First-principles data

Zr2CS MAX phase (P63/mmc), +3% biaxial strain in the (10-10) plane, other dimensions held
functional: HSE03
average DOS within approximately ±0.2 eV of the Fermi level: 0.201 states/eV per atom

Mo₂Cu (#139)
functional: r²SCAN-L
cell volume per atom: 14.7 A^3/atom

Li3SbSe4 (I-42m)
functional: HSE06 hybrid DFT
heat of formation: -0.87 eV/atom

Heusler MnCo2Si (Fm-3m), -1% biaxial strain in the (001) plane
functional: r2SCAN meta-GGA
cell volume per atom: 10.8 A^3/atom
experiment: unstrained MnCo2Si (Fm-3m): volume 11.09 Å³/atom (diffraction)

Mg2SeTe (P3m1), -0.5% biaxial strain in the (0001) plane
functional: QSGW
calculated band-gap energy: 3.71 eV

Sr2Zn4AlGaGe2 (Amm2)
functional: r2SCAN meta-GGA
heat of formation: -0.42 eV/atom

LiSnAs (#166), (101̄0) plane strained biaxially by -3%, remaining dimensions unchanged
functional: r2SCAN meta-GGA
remark: without LO-TO splitting
highest optical phonon frequency at Γ: 368 cm-1

HgMg₃Se₄ (#215)
functional: PET-OMat-S (machine-learned potential)
polycrystalline longitudinal elastic wave velocity v_l: 3.783 km/s
polycrystalline transverse sound velocity: 1.820 km/s
Debye temperature (elastic): 201.0 K